First-principles data

| Formula | Space group | System | Method | Remark | Result | lab value |
|---|---|---|---|---|---|---|
| BaSr2Ti3O9 | P-3m1 | - | DFT (r2SCAN) | - | volume per atom 12.3 Å³/atom | - |
| Ge2SSe | P4/nmm | - | DFT (LDA) | - | ΔEf -0.27 eV per atom | - |
| delta-TaN | - | - | DFT (LDA) | doubtful | density of states N(E) averaged over approximately EF ± 0.2 eV 0.361 states/eV per atom | - |
| Hf3V2N5 | R-3m | +2% (0001) biaxial strain | MS2 | - | density of states N(E) averaged over approximately EF ± 0.2 eV 0.518 states/eV per atom | - |
| TiC | P3m1 | - | DFT-PBE | doubtful: the gap is so narrow that the bands may be crossed or inverted | calculated energy gap 0.04 eV | - |
| PbSiGe2 | P3m1 | sheared by +2.4% between the [11-20] and [1-100] axes | DFT-PBEsol | - | density of states at the Fermi energy 0.143 states/eV per atom; strain-induced change in total energy 1.330 meV per atom; τ_shear 0.705 GPa | - |
| NiAuCuAl | F-43m | - | PW91 | - | volume per atom 13.9 Å³/atom | - |
| Mn2HgS3 | Imm2 | in the ferromagnetic phase | DFT-PBE | - | total magnetic moment per atom 1.67 μB per atom | - |
| In2AlGaO6 | Cm | - | HSE06@PBE | - | calculated energy gap 2.98 eV | - |
| Sc3BN4 | I4/mmm | - | PET-MAD-S 1.6 (machine-learned potential) | - | volume per atom 10.5 Å³/atom | - |
| 3C-SiC | - | - | optB88-vdW | - | calculated Eg (direct) 4.914 eV | smallest direct gap = 6.0 eV (3C, 298 K) |
| L10 CoPt | - | ferromagnetic (100) planes stacked antiferromagnetically | DFT-PBE | - | crystal density 15.71 g/cm3; average nearest-neighbor distance ⟨dNN⟩ 2.650 Å | CoPt (phase not stated): density = 15.7 g/cm³ (X-ray density) |
| Ga3InSb4 | R3m | - | MACE-MPA-0 (machine-learned potential) | - | volume per atom 31.4 Å³/atom | - |
| ReMnAl2Pb2 | P-4m2 | - | DFT-PBEsol | - | ΔEf 0.20 eV per atom | - |
| SrAl2HfO6 | R32 | at 8 GPa | rVV10 | - | electron effective mass 0.70 m0 | - |
| sphalerite ZnTe | - | +2.4% (001) biaxial strain | MS2 | - | strain-induced change in total energy 6.431 meV per atom; average of the two in-plane principal stresses (tension taken as positive) 1.513 GPa | - |
| GaIn4As5 | Imm2 | under an applied pressure of 0.5 GPa | DFT-PBEsol | - | a 4.230 Å; unit-cell parameter b 21.18 Å; c-axis lattice parameter 5.989 Å; crystal density 5.592 g/cm3; average nearest-neighbor distance ⟨dNN⟩ 2.557 Å; average of the 4 shortest interatomic distances from the In site 2.623 Å | - |
| cubic PbZrO3 | - | - | DFT (r2SCAN) | - | volume per atom 14.4 Å³/atom | PbZrO3 (Pbam): volume = 14.25 Å³/atom (300 K, diffraction) |
| NaMnO2 | P-1 | under an applied pressure of 4.5 GPa | PET-OMat-S+D3(BJ) (machine-learned potential) | - | volume per atom 10.5 Å³/atom | NaMnO2 (C2/m) at ambient pressure: volume = 10.70 Å³/atom (diffraction) |
| Ba2RuSnO6 | P4/mmm | uniaxial strain ε = +2% along [100] | DFT-PBE | - | volume per atom 14.1 Å³/atom | - |
| TaSbO5 | I4mm | - | HSE06@PBE | - | calculated energy gap 3.59 eV | - |
| Ga3LuO6 | R3 | - | DFT-PBE | - | volume per atom 10.9 Å³/atom | - |
| Cu2CdSnO4 | P-3m1 | (0001) plane strained biaxially by +1.5%, remaining dimensions unchanged | hybrid DFT (HSE06) | - | total magnetic moment per atom 0.08 μB per atom | - |
| CuInP2Se6 | - | sheet, +2% uniaxial strain along a shortest lattice vector | rVV10 | - | calculated Eg (direct) 0.474 eV | - |